Computed values

## CaCl₂ (Fm3̄m), neutral missing Ca atom (VCa), 24-atom host supercell, Cl-rich regime
DFT (PBEsol) results
remark: doubtful
defect formation energy: 1.9 eV

## pyrite-type NiS₂ (Pa3̄)
DFT (PBE) results
volume: 15 Å³ per atom
measured: volume = 15.24 Å³/atom (135 K, diffraction)

## Li₃YBi₂ (P3̄m1), neutral missing Y atom (VY), 36-atom supercell, elemental reference states
DFT (PBE) results
defect formation energy: 3.4 eV

## Mg3Zn2CdS3Se3 (P31m)
r2SCAN+D3(BJ)-ATM results
volume: 23 Å³ per atom

## (100)-oriented TiTaGe₂Si₂ surface (C2), 6.4 Å thick layer
DFT (PBE) results
work function: 4.1 eV

## GeC (Cm), Al at the Ge position (AlGe) (site 5 of 5), 1 out of 15
r2SCAN meta-GGA results
substitution energy: 0.0 eV

## (100)-oriented In₂GaAs₃ surface (I4̄m2), 4.2 Å thick layer
HSE06 hybrid DFT results
theoretical band gap: 1.9 eV

## ordered Mg₀.₇₅Zn₀.₂₅O (Pm3̄m), neutral missing Mg atom (VMg), 32-atom host supercell
DFT (PBEsol) results
remark: doubtful: the moment doesn't fit the electron count, so bands are partly filled on this k-mesh
net spin moment of the cell: 0.745 μB
largest spin moment on one atom: 0.052 μB

## ordered Sn₀.₂₅Si₀.₂₅Ge₀.₅ (Pm), In at the Si position (InSi) (site 1 of 3), 1 out of 6
DFT-LDA results
remark: doubtful
substitution energy: 0.5 eV

## (001)-oriented C49 HfSi₂ surface (Cmcm), 5.5 Å thick layer
DFT (PBEsol) results
surface energy: 1.9 J/m²

## (112̄0)-oriented alpha-LiAlO₂ surface (R3̄m), 7.0 Å thick layer
PBE0@PBE results
theoretical band gap: 5.7 eV

## (010)-oriented ordered NbW₀.₅Mo₁.₅ surface (Cmm2), 4.5 Å thick layer
DFT (PBE) results
density of states within about 0.2 eV of the Fermi level: 1.087 states/eV per atom

## InAlO₃ (R32)
MACE-MPA-0 (machine-learned potential) results
bulk modulus: 186 GPa

## Zr₂HO₃ (Pn3̄m)
DFT (PBE) results
remark: doubtful
density of states within about 0.4 eV of the Fermi level: 0.542 states/eV per atom

## PtAuSn2 (P-3m1)
r2SCAN meta-GGA results
energy of formation: -0.4 eV per atom

## GaVC2 (Cm), W substituting for V (site 3 of 5), 10% W
DFT (PBEsol) results
lattice constant a: 26.00 Å
lattice constant b: 3.287 Å
lattice constant c: 5.587 Å
mean distance from the doped site to its 4 nearest neighbours: 1.971 Å
change in volume per atom: 0.777 %

## ScAlSi₂O₇ (C2)
DFT (PBE) results
hole mass (harmonic mean over directions): 2.422 m_e

## (100)-oriented Li₂FeNiO₄ surface (I4̄m2), 3.9 Å thick layer
DFT-LDA results
surface energy: 0.9 J/m²

## GaAs (I-4m2), Te substituting for As, under -3% of biaxial strain in the (001) plane, 1 in 16
DFT (PBEsol) results
theoretical widest gap near the Fermi level: 0.371 eV
theoretical gap between filled and empty levels: 0.000 eV
measured: undoped GaAs (phase not stated): band gap = 1.43 eV (E0 gap)

## ordered In₀.₄Ga₀.₂Al₀.₄N (Cm)
r2SCAN+rVV10 results
mean electron mass: 0.18 electron masses

## zincblende Si₀.₅Ge₀.₅, Sn at the Ge position (SnGe), 1 out of 16
SevenNet-0 (machine-learned potential) results
substitution energy: 0.5 eV

## rock-salt CdS (Fm-3m)
r2SCAN meta-GGA results
shear modulus (Hill average): 38.73 GPa
Young's modulus (Hill average): 100.5 GPa
elastic constant C11: 137.0 GPa
elastic constant C12: 55.17 GPa
elastic constant C44: 37.33 GPa
Poisson's ratio (Hill average): 0.297
measured: CdS (P63mc): shear modulus = 15 GPa, Poisson's ratio = 0.38; CdS (hexagonal, P63mc): Young's modulus = 42 GPa (polycrystal, 293 K)

## ordered Cd₀.₅Mg₀.₂₅Zn₀.₂₅Se₀.₃₇₅Te₀.₆₂₅ (Pm)
r2SCAN meta-GGA results
volume: 31 Å³ per atom

## PdSn₄, slab model of the (110) surface, t ≈ 8 Å, outermost Sn atoms replaced with Pb
BLYP results
theoretical band gap: 0.0 eV